Computed values

When HgNa₂SiTe₄ (I-42m, tetragonal) is calculated with r2SCAN+rVV10, the density ρ is 5.57 g cm⁻³, the energy above the convex hull of competing phases is 26 meV/atom and the crystal binding energy relative to isolated atoms is 2.75 eV atom⁻¹.
We ran r²SCAN on H₅Ni₄ (R-3m, rhombohedral) and found that its density ρ is 7.39 g cm⁻³, its energy above the convex hull of competing phases is 32 meV/atom, its crystal binding energy relative to isolated atoms is 3.35 eV atom⁻¹ and its density of states at the Fermi energy is 0.31 per eV per atom.
We ran r2SCAN+rVV10 on Be₂N₂Zr (P-3m1, trigonal) and found that its calculated band-gap energy is 0.00 eV.
We ran rev-vdW-DF2 on BKN₂Na₂ (I4/mmm, tetragonal) and found that its ΔE_f is -0.61 eV atom⁻¹.
We ran r2SCAN+rVV10 on AcCl₆PbTl (Imm2, orthorhombic) (remark: without LO-TO splitting) and found that its highest optical phonon frequency at Γ is 221 cm-1.
We ran PBEsol on shandite-type In₂Ni₃Se₂ and found that its λ × mean-squared phonon energy is 93 meV² and its ω_ln is 13.0 meV.
When Co₂Ge₄NbY (Immm, orthorhombic) is calculated with r²SCAN, the density ρ is 7.64 g cm⁻³, the energy above the convex hull of competing phases is 52 meV/atom, the crystal binding energy relative to isolated atoms is 4.89 eV atom⁻¹ and the density of states at the Fermi energy is 0.43 per eV per atom.
We ran r²SCAN on Li2OsIr4Zn (P-6m2) and found that its volume is 13.8 Å³ per atom.
We ran PBE, averaged at 300 K on Cu2MgTe2 (P-3m1) and found that its mean hole effective mass m_h* is 1.05 m0.
We ran r2SCAN+rVV10 on cubic Laves phase LuAl2 (Fd-3m) and found that its volume is 18.9 Å³ per atom.
When monoclinic Li₂MnO₃ is calculated with r2SCAN+U, the volume is 8.2 Å³ per atom. Experimentally, Li2MnO3 (C2/m) has a volume of 8.24 Å³/atom (diffraction).
When BeCCa (Pnma, orthorhombic) is calculated with r2SCAN, of the electrons alone, at long wavelengths, the birefringence is 0.988 and the optical index n is 3.119.
When BaSSnTe (P4mm, tetragonal) (start: r²SCAN) is calculated with GW (G0W0 from r2SCAN), the calculated band-gap energy is 0.95 eV.
When Cs2InCrBr6 (Fm-3m) is calculated with r²SCAN, the maximum local magnetic moment is 3.03 μ_B, the J_s is 0.00 T and the energy change from FM to the most stable non-FM ordering is -30.5 meV per magnetic atom.
We ran PBEsol on BaPd₃Zn₂ (P6/mmm, hexagonal) and found that its ΔE_f is -0.62 eV atom⁻¹.
When AgCO₂ (P2₁/c, monoclinic) is calculated with r2SCAN+rVV10, the magnetic moment per atom is 0.00 Bohr magnetons per atom.